crystal & space group & system & theory & remark & result & expt. \\
\hline
BeReON2H & Pm & scheme: MBD-FI, parts: layers & HSE06 without dispersion (on r²SCAN+rVV10's structures) & - & exfoliation energy in HSE06 without a dispersion term 54.0 meV/Å² & - \\
CaSc$_{4}$O$_{6}$ & Cmcm & - & r2SCAN & - & calculated band gap 0.00 eV & - \\
Zr$_{3}$Ni$_{2}$Zn & Fd$\bar{3}$m & - & r2SCAN & - & formation energy -0.29 eV per atom & - \\
SrLaMg$_{2}$O$_{3}$F$_{3}$ & Pmc2$_{1}$ & - & HSE06 & - & volume 12.6 Å³ per atom & - \\
silver(I) sulfide & Cmcm & - & HSEsol & - & volume 20.4 Å³ per atom & Ag2S (P21/c): volume = 17.97 Å³/atom (diffraction) \\
anatase TiO2 & I41/amd & - & r²SCAN+U & - & calculated least direct gap 3.04 eV & smallest direct gap = 3.5 eV (anatase) \\
HoErOsB6 & Pbam & (041) surface & r²SCAN+rVV10 & - & surface energy 2.76 J/m² & - \\
magnesium monoxide & P6$_{3}$/mmc & - & r2SCAN & - & shear modulus 120 GPa; Young's modulus 290 GPa & MgO (Fm-3m): Young's modulus = 294.7 GPa (ceramic, 298 K, density 3.506 g/cm3); MgO (cubic, Fm-3m): shear modulus = 128 GPa (polycrystal, 293 K) \\
Pt$_{2}$BP$_{7}$F$_{24}$ & Pm & - & HSE06+D3 & - & calculated band gap 3.83 eV & - \\
Ti$_{2}$TaAu$_{2}$B$_{4}$ (001) & P2$_{1}$/m & - & r2SCAN & - & adsorption energy of whole H2O in r2SCAN -0.31 eV & - \\
Co2MnSn & Fm-3m & (110) surface & r2SCAN & on (110), N next to Co and Mn, H to Co & barrier to splitting gaseous NH3 in r2SCAN 0.17 eV; barrier to splitting adsorbed NH3 in r2SCAN 0.88 eV; transition-state energy for splitting NH3 in r2SCAN 0.17 eV & - \\
Rb$_{3}$Bi$_{2}$(PO$_{4}$)$_{3}$ & C2/c & - & r2SCAN & - & shear modulus 32 GPa; Young's modulus 80 GPa & - \\